compound, space group, case, method, average volume per atom [A^3/atom], expt.
rhombohedral CdPSe3, "R-3, rhombohedral", biaxially strained by +1% in the (0001) plane, r2SCAN+D3(BJ), 25.0, -
L12 CuAu3, -, -, WC, 15.8, volume 15.76 Å³/atom (diffraction)
argutite (germania), -, -, revTPSS, 9.3, volume 9.26 Å³/atom (diffraction)
ZnSnO3, R32, -2.4% biaxial strain in the (0001) plane, rigid-ion Morse (force field), 10.8, -
trigonal SnSi2Ge3, "P3m1, trigonal", biaxially strained by +2% in the (0001) plane, PBEsol, 24.3, -
beta-Si3N4, P63/m, -, PW91, 10.7, "volume 10.40 Å³/atom (295 K, diffraction)"
B2 TiRu, "Pm-3m, cubic", -, PBE, 14.6, volume 14.47 Å³/atom (diffraction)
beta′-AgZn, Pm-3m, -, PET-OMAD-S (machine-learned potential), 15.1, volume 15.72 Å³/atom (diffraction)